DFT results

## AuWZr2 (space group P4/mmm, #123)
r2SCAN meta-GGA results
enthalpy of formation: -0.27 eV per atom

## AgCs2CuTe2 (space group P-6m2, #187)
DFT (PBEsol) results
enthalpy of formation: -0.56 eV per atom

## CoNiPt (space group P-6m2, #187)
DFT (PBEsol) results
enthalpy of formation: 0.01 eV per atom

## NbPt3 (space group I4/mmm, #139)
r2SCAN+D3(BJ) results
enthalpy of formation: -0.72 eV per atom

## ordered Y3Zn0.5Cd0.5N (space group P4/mmm, #123), 1 + 1 superlattice
HSE06 hybrid DFT results
remark: doubtful: it includes the strain energy of another functional's geometry
enthalpy of formation: -0.79 eV per atom

## Au2Ir3 (space group R-3m, #166)
DFT (PBEsol) results
enthalpy of formation: 0.27 eV per atom

## aluminum telluride (Al2Te3) (space group I41md, #109)
DFT (PBEsol) results
enthalpy of formation: -0.36 eV per atom
experimental value: Al2Te3 (phase not stated): formation enthalpy = -78 kcal/mol (298 K, combustion microbomb calorimetry)

## ordered Hf0.25Zr0.25Ti0.5Te2 (space group P2/m, #10), 1 + 1 superlattice
rev-vdW-DF2 results
enthalpy of formation: -0.78 eV per atom

## ordered Ba0.5Sr0.5Ag2Pd (space group Amm2, #38), 1 + 1 superlattice
r2SCAN meta-GGA results
enthalpy of formation: -0.31 eV per atom

## ordered Pd2AgAl0.5Ga0.5 (space group Pmmm, #47), 1 + 1 superlattice
DFT-LDA results
remark: doubtful: it includes the strain energy of another functional's geometry
enthalpy of formation: -0.52 eV per atom

## MoPt2-type Pt2V
rSCAN results
remark: doubtful: it includes the strain energy of another functional's geometry
enthalpy of formation: -0.59 eV per atom
experimental value: formation enthalpy = -111.6 kJ/mol (direct synthesis calorimetry at 1473 K)

## Ti2PdIrSiGe (space group Pm), 1 + 1 superlattice
HSE06 hybrid DFT results
enthalpy of formation: -0.92 eV per atom

## Sc3ZnN (space group Pm-3m)
PET-MAD-S 1.6 (machine-learned potential) results
enthalpy of formation: -1.12 eV per atom

## ordered Zr1.5Ti1.5Sn (space group P-3m1, #164), 2 + 2 superlattice
MACE-MPA-0 (machine-learned potential) results
enthalpy of formation: -0.30 eV per atom

## CdHgMg4S2SeTe3 (space group Cm, #8), 2 + 2 superlattice
PET-OMAD-S (machine-learned potential) results
enthalpy of formation: -0.81 eV per atom

## Au10CrTi (space group Pmma, #51), 2 + 2 superlattice
PET-OMat-S (machine-learned potential) results
enthalpy of formation: -0.10 eV per atom

## AlCoNiSi2 (space group P2/m, #10), 1 + 1 superlattice
HSE06 hybrid DFT results
remark: doubtful: it includes the strain energy of another functional's geometry
enthalpy of formation: -0.45 eV per atom

## Co2Mn2PbSnZr2 (space group Pmn21, #31), 2 + 2 superlattice
DFT (PBEsol) results
remark: doubtful: the cells may be in different spin or electronic states, so their differences needn't come from the stated change
enthalpy of formation: -0.06 eV per atom

## Ti2FeCoNi2GaAl (space group Pmm2), 1 + 1 superlattice
DFT (PBEsol) results
enthalpy of formation: -0.56 eV per atom

## alpha-molybdenum monoboride
HSE06 hybrid DFT results
remark: doubtful: it includes the strain energy of another functional's geometry
enthalpy of formation: -0.55 eV per atom
experimental value: formation enthalpy = -103.9 kJ/mol, or -0.5384 eV/atom (powder, 298 K)

## AlCo2GaSc (space group Cmmm, #65), 1 + 1 superlattice
DFT (PBEsol) results
enthalpy of formation: -0.32 eV per atom

## CsCl-type AlPd
HSE06 hybrid DFT results
enthalpy of formation: -1.05 eV per atom
experimental value: AlPd (phase not stated): formation enthalpy = -180 kJ/mol, or -0.95 eV/atom

## FeCoRuGe (space group P3m1), 3 + 3 superlattice
r2SCAN meta-GGA results
enthalpy of formation: -0.21 eV per atom

## Al2Mg4NiPd (space group P-3m1, #164), 2 + 2 superlattice
r2SCAN-L results
remark: doubtful: it includes the strain energy of another functional's geometry
enthalpy of formation: -0.36 eV per atom

## Pd3Ta (space group Pmmn, #59)
MS2 results
remark: doubtful: it includes the strain energy of another functional's geometry
enthalpy of formation: -0.48 eV per atom
experimental value: Pd3Ta (I4/mmm): formation enthalpy = -144.4 kJ/mol (direct synthesis calorimetry at 1473 K)

## As2Au3CsRb2 (space group R-3m, #166)
r2SCAN meta-GGA results
enthalpy of formation: -0.61 eV per atom

## MnPd2Pt2Ni3 (space group P4/nmm), 2 + 2 superlattice
r2SCAN meta-GGA results
remark: doubtful: it includes the strain energy of another functional's geometry
enthalpy of formation: -0.20 eV per atom

## Y2Pt2NiPdIn2 (space group P3m1), 2 + 2 superlattice
MACE-MPA-0 (machine-learned potential) results
enthalpy of formation: -0.80 eV per atom

## ordered Ni2Ge0.5Si0.5 (space group P4/mmm, #123)
r2SCAN meta-GGA results
enthalpy of formation: -0.28 eV per atom

## LiLa2AuO2TeS (space group Pm), 2 + 2 superlattice
r2SCAN meta-GGA results
enthalpy of formation: -2.38 eV per atom

## Fe2SiV (space group F-43m, #216)
RPA@PBEsol results
remark: doubtful: it includes the strain energy of another functional's geometry
enthalpy of formation: -0.23 eV per atom

## Cr3N (space group P6322, #182)
DFT (PBEsol) results
enthalpy of formation: -0.39 eV per atom